Computed values

r²SCAN run on WSiC₂ (Pm) finished: density ρ = 8.398 g/cc, average nearest-neighbor distance = 1.909 Å, a-axis lattice constant = 5.565 Å, b = 3.105 Å, unit-cell edge length c = 13.50 Å, β (conventional cell) = 91.05 deg
GGA-PBEsol run on TiRu (P4/nmm) finished: density ρ = 8.513 g/cc, average nearest-neighbor distance = 2.519 Å, a-axis lattice constant = 3.091 Å, unit-cell edge length c = 6.083 Å, average Ru-site bond length (9 nearest neighbors) = 2.719 Å
LDA run on beta-Co finished: density ρ = 9.758 g/cc, average nearest-neighbor distance = 2.421 Å, a-axis lattice constant = 3.423 Å, average Co-site bond length (12 nearest neighbors) = 2.421 Å [measured: density 8.8 g/cm³ (fcc, 298 K), a = 3.55 Å (fcc (β), 293 K)]
GGA-PBEsol run on NaCl-type CdTe finished: density ρ = 7.363 g/cc, average nearest-neighbor distance = 3.002 Å, a-axis lattice constant = 6.005 Å, shortest Cd nearest-neighbor distance = 3.002 Å [measured: CdTe (phase not stated): density 5.87 g/cm³ (4 K)]
LDA run on Ga₂CS (P3m1) finished: density ρ = 4.941 g/cc, average nearest-neighbor distance = 2.046 Å, a-axis lattice constant = 3.435 Å, unit-cell edge length c = 6.036 Å, mean first-shell distance at the Ga site = 1.993 Å
GGA-PBEsol run on SrSc₂ZrO₆ (P4/mmm) finished: density ρ = 4.855 g/cc, average nearest-neighbor distance = 2.126 Å, a-axis lattice constant = 3.921 Å, unit-cell edge length c = 8.116 Å, average Zr-site bond length (12 nearest neighbors) = 2.608 Å
GGA-PBE run on Pb₂SbTaO₆ (Fm3̄m) finished: density ρ = 8.807 g/cc, average nearest-neighbor distance = 2.223 Å, a-axis lattice constant = 8.496 Å, average Sb-site bond length (6 nearest neighbors) = 2.254 Å
GGA-PBEsol run on ScTaP₂ (P3m1) finished: density ρ = 7.091 g/cc, average nearest-neighbor distance = 2.520 Å, a-axis lattice constant = 3.583 Å, unit-cell edge length c = 24.25 Å
PBE+D3(BJ) run on CdSnCu₂S₄ (C2) finished: density ρ = 5.758 g/cc, average nearest-neighbor distance = 2.456 Å, a-axis lattice constant = 7.428 Å, b = 7.428 Å, unit-cell edge length c = 6.298 Å, β (conventional cell) = 126.1 deg [measured: CdSnCu2S4 (tetragonal, I-42m): density 4.75 g/cm³]
GGA-PBE run on SnO₂ (P3₂21) finished: density ρ = 4.519 g/cc, average nearest-neighbor distance = 1.968 Å, a-axis lattice constant = 5.482 Å, unit-cell edge length c = 6.383 Å, average Sn-site bond length (4 nearest neighbors) = 1.972 Å [measured: SnO2 (cassiterite, P42/mnm): density 7 g/cm³ (synthetic)]
GGA-PBE run on ordered In₀.₅Ga₀.₅Sb (P3m1) finished: density ρ = 5.343 g/cc, average nearest-neighbor distance = 2.745 Å, a-axis lattice constant = 4.532 Å, unit-cell edge length c = 7.480 Å, average Sb-site bond length (4 nearest neighbors) = 2.786 Å
GGA-PBE run on W2NbSi6 (Fmmm) finished: density ρ = 8.263 g/cc, average nearest-neighbor distance = 2.640 Å, a-axis lattice constant = 4.594 Å, b = 7.984 Å, unit-cell edge length c = 13.79 Å, average Nb-site bond length (10 nearest neighbors) = 2.658 Å
GGA-PBEsol run on Hf₂TiMoO₈ (P2) finished: density ρ = 6.762 g/cc, average nearest-neighbor distance = 1.986 Å, a-axis lattice constant = 5.548 Å, b = 5.548 Å, unit-cell edge length c = 5.728 Å, β (conventional cell) = 118.9 deg
GGA-PBEsol run on Mn₃Fe₃Ni₂ (P4mm) (remark: doubtful) finished: density ρ = 8.956 g/cc, average nearest-neighbor distance = 2.421 Å, a-axis lattice constant = 3.453 Å, unit-cell edge length c = 6.995 Å, average Fe-site bond length (12 nearest neighbors) = 2.459 Å
GGA-PBEsol run on BaAg₂Se₂ (P3̄m1) finished: density ρ = 6.647 g/cc, average nearest-neighbor distance = 2.809 Å, a-axis lattice constant = 4.476 Å, unit-cell edge length c = 7.357 Å, average Se-site bond length (4 nearest neighbors) = 2.711 Å
GGA-PBEsol run on In3AlP4 (Pmmm) finished: density ρ = 5.197 g/cc, average nearest-neighbor distance = 2.679 Å, a-axis lattice constant = 3.680 Å, b = 3.819 Å, unit-cell edge length c = 11.26 Å, average P-site bond length (8 nearest neighbors) = 2.762 Å
GGA-PBEsol run on CsCuI₃ (C222₁) finished: density ρ = 5.305 g/cc, average nearest-neighbor distance = 2.847 Å, a-axis lattice constant = 7.963 Å, b = 13.46 Å, unit-cell edge length c = 13.48 Å, mean first-shell distance at the I site = 2.628 Å
r²SCAN run on ordered CdS₀.₇₅Se₀.₂₅ (Pm) finished: density ρ = 4.932 g/cc, average nearest-neighbor distance = 2.559 Å, a-axis lattice constant = 6.851 Å, b = 4.210 Å, unit-cell edge length c = 7.294 Å, β (conventional cell) = 90.03 deg
GGA-PBEsol run on ordered TiTa₀.₅Nb₀.₅N₂ (Pmm2) finished: density ρ = 8.932 g/cc, average nearest-neighbor distance = 2.145 Å, a-axis lattice constant = 2.935 Å, b = 5.305 Å, unit-cell edge length c = 5.081 Å, average Ti-site bond length (6 nearest neighbors) = 2.142 Å
GGA-PBE run on Pt₃Cd₃In₂ (Pmm2) finished: density ρ = 12.63 g/cc, average nearest-neighbor distance = 2.855 Å, a-axis lattice constant = 4.833 Å, b = 6.149 Å, unit-cell edge length c = 5.099 Å, average In-site bond length (4 nearest neighbors) = 2.884 Å
GGA-PBEsol run on Ba3ZrNb2O9 (P4/mmm) finished: density ρ = 6.602 g/cc, average nearest-neighbor distance = 2.218 Å, a-axis lattice constant = 4.114 Å, unit-cell edge length c = 12.38 Å, average Nb-site bond length (6 nearest neighbors) = 2.050 Å
GGA-PBEsol run on ordered BaSc₂Zr₀.₅Ti₀.₅O₆ (Pm) finished: density ρ = 5.236 g/cc, average nearest-neighbor distance = 2.097 Å, a-axis lattice constant = 5.417 Å, b = 8.095 Å, unit-cell edge length c = 5.689 Å, β (conventional cell) = 92.91 deg
GGA-PBEsol run on InGa₄AlAs₆ (Cm) finished: density ρ = 5.102 g/cc, average nearest-neighbor distance = 2.463 Å, a-axis lattice constant = 21.03 Å, b = 4.045 Å, unit-cell edge length c = 6.660 Å, β (conventional cell) = 90.00 deg
GGA-PBE run on hcp Ag, initially HCP finished: density ρ = 10.04 g/cc, average nearest-neighbor distance = 2.916 Å, a-axis lattice constant = 2.916 Å, unit-cell edge length c = 4.845 Å, shortest Ag nearest-neighbor distance = 2.916 Å [measured: a = 2.93, c = 4.79 Å (diffraction); Ag (cubic close-packed, Fm-3m): density 10.5 g/cm³]